BaAg2TiS4 (space group I222); r2SCAN+rVV10; modulus of rigidity (G) 16 GPa; modulus of elasticity 42 GPa
BiBeO(PO4) (space group P21/c); DFT (r2SCAN); ΔEf -2.24 eV per atom
Sr2CuO3 (space group Immm); r2SCAN+U; theoretical direct gap Eg^dir 1.84 eV; theoretical band gap with SOC 1.73 eV [measured: band gap 1.5 eV (single-chain cuprate)]
MgScO(BO3) (space group Pmc21); hybrid DFT (HSE06); theoretical bandgap 5.32 eV
orthorhombic BiB3O6; DD-RSH-CAM with spin-orbit coupling; theoretical bandgap 5.48 eV [measured: BiB3O6 (C2): band gap 4.55 eV (single crystal)]
BiGaS3 (space group Ama2); r2SCAN+rVV10; ΔEf -0.59 eV per atom
SrMgSbCl (space group R-3m); r2SCAN+rVV10; effective electron mass mn* in the direction of lowest mass 0.27 mₑ; heaviest principal electron mass 0.82 mₑ; vertical energy gap from the conduction band edge to the next band up 1.05 eV; minimum energy separation to the next conduction band for states near the CBM 0.69 eV; magnitude of the exchange splitting of the conduction band edge 0.00 eV; minimum eigenvalue of the hole effective-mass tensor 0.68 mₑ
TiSi2O6 (space group C2); DFT (r2SCAN); theoretical bandgap 4.79 eV